Crystal & Symmetry & Theory & Result & lab value \\
\hline
M'-YTaO4 & P2/c & r2SCAN+D3(BJ)-ATM & volume per atom 12.2 Å³ per atom & volume 12.22 Å³/atom (diffraction) \\
Zn5C2Te & P-62m & r2SCAN meta-GGA & volume per atom 16.5 Å³ per atom & - \\
B1 N1 & P$\bar{6}$m2 & vdW-DF2 & lowest Γ-point phonon frequency excluding acoustic modes (imaginary reported as negative) 34.81 1/cm & - \\
C2 Hf1 N1 Zr2 & P3m1 & DFT-LDA & electronic DOS in a window of about ±0.2 eV centered on the Fermi energy 0.172 states/eV per atom & - \\